Calculated properties

* BaAg2Ge2 (I4/mmm): DFT (r2SCAN) volume 23.0 Å³/atom; vs lab value: volume 22.42 Å³/atom (diffraction)
* K2HgCl4(010) slab (C2/m), 4.2 Å thick layer: hybrid DFT (HSE06) calculated Eg (direct) 4.821 eV
* NbWMo2Co12 (Imm2), Mo_Co^0 (site 1 of 6), 32-site supercell, all Δμ = 0 relative to the elemental phases: DFT-PBEsol ΔEf 1.38 eV
* NaBa2RuO6 (Fm-3m): SevenNet-l3i5 (machine-learned potential) longitudinal wave velocity of the polycrystalline aggregate 4.811 km s⁻¹, S-wave velocity of the polycrystalline material 2.513 km s⁻¹, θD from the mean sound velocity 342.8 K
* CaGe2O5 (P-1), C substituting for O (site 1 of 5), 1 in 20: DFT-PBEsol ΔE_sub 7.72 eV
* Al2PSb (Cm), As substituting for Sb (site 1 of 3), 11.1% As: hybrid DFT (HSE06) calculated widest band gap in the vicinity of the Fermi level 1.419 eV, calculated energy of the lowest unoccupied state relative to the highest occupied state 1.419 eV
* D024 TiPt3 (P63/mmc): PET-OMat-S (machine-learned potential) volume 15.4 Å³/atom; vs lab value: TiPt3 (P-3m1): volume 14.61 Å³/atom (diffraction)
* Rh2Co3Ni(11-20) slab (P3m1), 7.7 Å thick layer: hybrid DFT (HSE06) (remark: doubtful: it includes the strain energy of another functional's geometry) surface energy 1.87 J/m²
* Hf11ZrFe2Ni2 (Amm2): PET-OMat-S (machine-learned potential) shear modulus (VRH average) 48.29 GPa, Hill Young's modulus EH 127.3 GPa, maximum phonon frequency at Γ (simulation cell) 160.2 cm^-1, E_mix (ref. Hf6FeNi and Zr6FeNi, both I4/mmm) -2.438 meV atom⁻¹, νH 0.318, longitudinal wave velocity of the polycrystalline aggregate 3.803 km s⁻¹
* EuAuAs(11-20) slab (P63/mmc), 4.4 Å thick layer: SevenNet-l3i5 (machine-learned potential) surface energy 0.63 J/m²
* Co3GaGe2 (P6/mmm), V_Ge^0, supercell of 36 atoms: DFT-PBEsol mean density of states in a window of roughly ±0.4 eV centred on EF 0.928 states/eV per atom, spin polarization near EF -35.36 %, highest spin moment of any atom 0.681 μB
* Cd3PbSnSe2Te3 (C2): hybrid DFT (HSE06) calculated electronic band gap 0.41 eV
* MgCdSTe (R3m), (11-20) surface, 10.8 Å film: r2SCAN+D3(BJ)-ATM ionization potential 5.56 eV
* RuPS(100) slab (P21/c), 16.0 Å thick layer: rev-vdW-DF2 calculated electronic band gap 0.50 eV
* InSb2S4F (C2/m): rev-vdW-DF2 electron effective mass m* 0.33 mₑ
* K2NaZnF6 (Fm-3m), (110) surface, 5.9 Å film: DFT (r2SCAN) surface energy 0.48 J/m²
* Sc4FeBi (C2/c), (001) surface, 10.3 Å film: mBEEF work function Φ 3.32 eV
* Mg3Cd2Zn2O7 (Cm), neutral Zn vacancy (site 1 of 2), 42-atom cell: DFT-PBEsol total magnetic moment per cell 1.901 μB, highest spin moment of any atom 0.258 μB
* Hf5ZrRu6 (Cmmm): hybrid DFT (HSE06) mean density of states in a window of roughly ±0.4 eV centred on EF 0.159 states/eV per atom
* Fe2Co3Ge (P-3m1), Co_Fe^0, 36-site supercell, all Δμ = 0 relative to the elemental phases: DFT (r2SCAN) (remark: doubtful) ΔEf 0.56 eV
* barium hafnium sulfide (BaHfS3) (R-3c), (10-10) surface plane, 8.1 Å thick layer: DFT (r2SCAN) ionization potential 6.28 eV
* RbSb(001) slab (P212121), 12.7 Å thick layer: HISS ionization potential 2.56 eV
* AuIn2 (Fm-3m): HISS mean density of states in a window of roughly ±0.4 eV centred on EF 0.260 states/eV per atom
* La2IrAg(11-20) slab (R-3m), 8.4 Å thick layer: hybrid DFT (HSE06) mean density of states in a window of roughly ±0.2 eV centred on EF 0.399 states/eV per atom
* CaLaRh4In2(11-20) slab (P-6m2), 6.8 Å thick layer: hybrid DFT (HSE06) calculated electronic band gap 0.00 eV
* PtNi2 (C2/m), Cu_Ni (next to 8 Ni and 4 Pt), substituted fraction x = 1/24: DFT-PBEsol mean density of states in a window of roughly ±0.4 eV centred on EF 1.486 states/eV per atom, spin polarization near EF -44.62 %, total magnetic moment per cell 19.1 μB, highest spin moment of any atom 0.705 μB
* Hf4GaAlN2 (P-6m2), V_Al^0, 32-site supercell, all Δμ = 0 relative to the elemental phases: r2SCAN-L (remark: doubtful: it includes the strain energy of another functional's geometry) ΔEf 3.01 eV
* V2Ni3PtSi6 (Fmm2): DFT-PBEsol volume 13.9 Å³/atom
* infinite-layer SrCuO2 (P4/mmm), Mo substituting for Sr, 1 in 8: r2SCAN+D3(BJ) (remark: doubtful) total magnetic moment per cell 2.029 μB
* ilmenite CdSnO3 (R-3), Hf substituting for Cd, 1 in 8: r2SCAN+rVV10 calculated widest band gap in the vicinity of the Fermi level 1.571 eV, calculated energy of the lowest unoccupied state relative to the highest occupied state 0.000 eV; vs lab value: undoped CdSnO3 (ilmenite, R-3): band gap 3.07 eV
* Ca4Zn3Cd (Fmmm): DFT-PBEsol volume 24.4 Å³/atom
* Rb3LuF6(010) slab (C2/m), 6.6 Å thick layer: rev-vdW-DF2 EA 1.92 eV